Calculated properties

Au2NiSn (space group P4/mmm); DFT-r2SCAN (remark: doubtful); mean Fermi velocity: 6.236 10⁵ m/s
Ti4Ag3Au5 (space group I4mm), I4mm order with 30% unlike pairs; DFT-PBEsol; volume: 16.7 Å³/atom
MgNiSn2O6 (space group R3), no spin; DFT-PBEsol; volume: 11.2 Å³/atom
IrMoO5 (space group Pmma); PET-MAD-S 1.6 (machine-learned potential); lowest optical phonon at the zone centre (negative if imaginary): 67.79 cm⁻¹
Gd2B3C2 (space group Cmmm), -0.75% uniaxial strain along [001]; HSEsol; magnetic moment: 2.06 μB/atom
ordered GaTe0.5S0.5 (space group P-3m1); r2SCAN+D3(BJ); volume: 25.8 Å³/atom
ilmenite-type zinc metagermanate, +1.5% shear strain between [0001] and [1-100]; DFT-PBEsol; electron effective mass: 0.23 m_e
BaCo2Si2 (space group I4/mmm); PET-OMat-S (machine-learned potential); elastic constant C44: 52.33 GPa; Poisson's ratio (Hill average): 0.233; longitudinal speed of sound in a polycrystal: 5.075 km/s; transverse speed of sound in a polycrystal: 2.996 km/s; elastic Debye temperature: 370.1 K
K2TeCl4I2 (space group I4/m); DFT-PBEsol; bulk modulus: 9 GPa
LaKSeTe (space group R3m); DFT-HSE06; bulk modulus: 29 GPa
K2Cd2STeSe (space group Cm), +1.5% biaxial strain in the (001) plane; DFT-HSE06; lattice constant a: 14.94 Å; lattice constant b: 4.533 Å; lattice constant c: 8.094 Å; density: 3.917 g/cm³; mean distance to the nearest neighbour: 2.777 Å; shortest distance from Se to its first shell of neighbours: 2.732 Å
dialuminum triselenide (space group Pna2_1); DFT-PBEsol; volume: 21.5 Å³/atom [experiment: Al2Se3 (Cc): volume 24.63 Å³/atom (diffraction)]
NiCuIn2 (space group P-6m2); DFT-r2SCAN; formation energy: 0.15 eV/atom
CoAuCu4Sn6 (space group P-3m1), at 10 GPa; DFT-r2SCAN; density of states within about 0.4 eV of the Fermi level: 0.359 states/eV per atom
ZnIn2SnN4 (space group Pm); PET-MAD-S 1.6 (machine-learned potential); formation energy: -0.09 eV/atom
Ag2AsOF5 (space group Imm2); MS-PBEl; electron effective mass: 0.58 m_e
Mn3NbZn8 (space group P3m1); DFT-PBEsol; volume: 13.7 Å³/atom
La5AgS8 (space group I-4), +1.6% biaxial strain in the (100) plane; DFT-PBEsol; energy relative to the unstrained cell: 3.793 meV/atom; mean in-plane stress, positive in tension: 1.842 GPa
Cr3Fe (space group Pm-3n); PBEsol+DMFT; calculated band gap: 0.00 eV
A15 Ti3Ir (space group Pm-3n); MACE-MPA-0 (machine-learned potential); volume: 15.4 Å³/atom [experiment: volume 15.64 Å³/atom (diffraction)]
Hf2CrMn3 (space group R-3m), +2.4% biaxial strain in the (10-10) plane; DFT-r2SCAN (remark: doubtful); magnetic moment: 0.53 μB/atom
CuAl2O4 (space group P-42m); MACE-MPA-0 (machine-learned potential); shear modulus (Hill average): 42.31 GPa; Young's modulus (Hill average): 111.7 GPa; elastic constant C11: 140.8 GPa; elastic constant C12: 114.7 GPa; elastic constant C13: 73.28 GPa; elastic constant C33: 136.0 GPa
CuRhSnSe4 (space group Imma); PBE0; calculated smallest direct gap: 1.593 eV
B-diniobium pentoxide; DFT-PBEsol; volume: 12.0 Å³/atom [experiment: volume 11.91 Å³/atom (diffraction)]
CoAg6Cu5 (space group Immm); PET-OMat-S (machine-learned potential); bulk modulus: 109 GPa
Hf6GeAs2 (space group P-62m), P-62m order with 42% unlike pairs; PET-MAD-S 1.6 (machine-learned potential); shear modulus (Hill average): 63.82 GPa; Young's modulus (Hill average): 164.8 GPa; elastic constant C11: 214.3 GPa; elastic constant C12: 86.65 GPa; elastic constant C13: 102.1 GPa; elastic constant C33: 176.3 GPa
Ga2AlAs2Bi (space group P3m1), on the lattice of Ga2AlAs2Sb; GAM; elastic constant C44: 23.79 GPa; Poisson's ratio (Hill average): 0.279; longitudinal speed of sound in a polycrystal: 4.087 km/s; transverse speed of sound in a polycrystal: 2.262 km/s; elastic Debye temperature: 250.7 K
Ba2AuN (space group Cmcm), -2% biaxial strain in the (001) plane; DFT-PBEsol; volume: 25.5 Å³/atom
SrPdFeAs2 (space group F222), +1.6% uniaxial strain along [001]; DFT-r2SCAN; volume: 20.4 Å³/atom
CrV2CN2 (space group Fmmm); DFT-PBEsol; volume: 8.5 Å³/atom
TaW7 (space group Cmmm); PET-MAD-S 1.6 (machine-learned potential); lowest optical phonon at the zone centre (negative if imaginary): 127.0 cm⁻¹
Ba2LaTaO6 (space group R-3); AM05; electron effective mass: 0.81 m_e